Calculated properties

At the PBE level, half-Heusler TiNiSi (remark: doubtful) shows a static dielectric constant κ of 28.1. At the LDA level, monoclinic SnGeSiN4 (P21/m, no. 11) shows a static dielectric constant κ of 10.7. According to PBEsol, tetragonal SiGeC2 (P-4m2, no. 115) has a static dielectric constant κ of 10.8. In the lab, KBr (Fm-3m) shows a static permittivity of 4.9 (B1, at 100 Hz to 10 GHz). At the PBEsol level, rock-salt potassium bromide (Fm-3m, no. 225) shows a static dielectric constant κ of 5.3. According to r2SCAN, NaLi3H4 (Pm-3m) has a static dielectric constant κ of 22.2. When MgF2 (P42/mnm) is measured, the static permittivity is 5 (bulk value). According to PBE, fluorite magnesium fluoride has a static dielectric constant κ of 10.7. Experimentally, KMgF3 (Pm-3m) has a static permittivity of 5.39 (single crystal, infrared reflectivity at room temperature). At the PBEsol level, perovskite potassium magnesium fluoride shows a static dielectric constant κ of 7.1. At the PBEsol level, cubic CsKMg2F6 (Fm-3m, no. 225) shows a static dielectric constant κ of 7.5. According to PBEsol, Sc2In3AlN6 (C2/m) has a static dielectric constant κ of 49.5. At the PBE+D3(BJ) level, rhombohedral MoSeTe (R3m, no. 160) shows a static dielectric constant κ of 17.9. Experiment gives LiH (Fm-3m) a static permittivity of 12.9 (298 K, lithium-7 isotope). At the PBE+D3(BJ) level, cubic lithium hydride (Fm-3m, no. 225) shows a static dielectric constant κ of 13.1. At the PBE+D3(BJ) level, monoclinic MgZnCl4 (C2/m, no. 12) shows a static dielectric constant κ of 7.3. At the r2SCAN level, BeZn2Te3 (Imm2) shows a static dielectric constant κ of 9.8. At the LDA level, Li3PSe3S (Cm) shows a static dielectric constant κ of 7.9. At the r2SCAN+D3(BJ) level, InAl2N3 (Cmc21) shows a static dielectric constant κ of 9.6. In the lab, Ta2O5 (phase not stated) shows a static permittivity of 25 (bulk material). According to PBE, monoclinic tantalum pentoxide (C2/m, no. 12) has a static dielectric constant κ of 16.9.